Computed values

* SiO2 with the CAN topology at 360 K and 8 bar: PBE-D3(BJ) energy relative to quartz 10.4 kJ/mol per T
* Be3ZnTe4 in P3m1: r2SCAN+rVV10 ΔH_f -0.5 eV per atom
* TaGaSr2O6 in I4/m: r2SCAN V/N 12 Å3/atom; vs experiment: volume 12.27 Å³/atom (298 K, diffraction)
* Ga3NiCo2 in P-3m1: r2SCAN FM stabilisation energy against the most favourable competing order 28 meV per magnetic atom
* Si: silicon with 2 O and 1 Si added, structure 7d0e8b: PBEsol energy relative to the starting structure -0.48 eV
* Y2O6S in C2/c: r2SCAN self-trapping energy E_ST of a hole 0.82 eV, self-trapped hole level depth 2.28 eV
* GaAs, doped with 10^18.5 cm⁻³ Be, grown at 850 °C with anion share 0.75: r2SCAN log₁₀(p/cm⁻³) 18.50, acceptor energy level 0.0202 eV, base-10 logarithm of the equilibrium solubility in cm⁻³ 20.52, solute supersaturation Δμ -0.968 eV
* anhydrite (CaSO4) in Cmcm: HSE06 theoretical electronic band gap 8.1 eV